DFT results

With PET-OMat-S (machine-learned potential), we obtain for NbVN2 (space group P-6) (-1.5% biaxial strain in the (0001) plane) a volume of 10 Å³/atom.
Calculations on In2Ge2O7 (space group Fd-3m) (+1.2% uniaxial strain along [111]) with MACE-MPA-0 (machine-learned potential) yield a volume of 11 Å³/atom. Experimentally, unstrained In2Ge2O7 (C2/m) has a volume of 12.54 Å³/atom (diffraction).
Calculations on Bi₄Sb₂Te₅Se (space group P3m1, no. 156) (biaxial ε_∥ = +2%, (0001) plane) with PBE+D3(BJ) yield a volume of 33 Å³/atom.
With PET-OMat-S (machine-learned potential), we obtain for polar orthorhombic zirconium oxide (biaxial ε_∥ = +2%, (100) plane) a volume of 12 Å³/atom. When unstrained ZrO2 (Pca21) is measured, the volume is 11.28 Å³/atom (diffraction).
Calculations on Mg2MnIr5B2 (space group P4/mbm) with PBE yield a volume of 13 Å³/atom.
Calculations on In₂AlP₂Sb (space group Imm2, no. 44) (biaxial ε_∥ = -0.75%, (100) plane) with PBE yield a volume of 27 Å³/atom.
With r2SCAN, we obtain for GeHfCSn (space group R3m) a volume of 20 Å³/atom.
Calculations on titania (TiO₂) (space group P4₂/nmc, no. 137) with WC yield a volume of 10 Å³/atom. When TiO2 (P42/mnm) is measured, the volume is 10.39 Å³/atom (diffraction).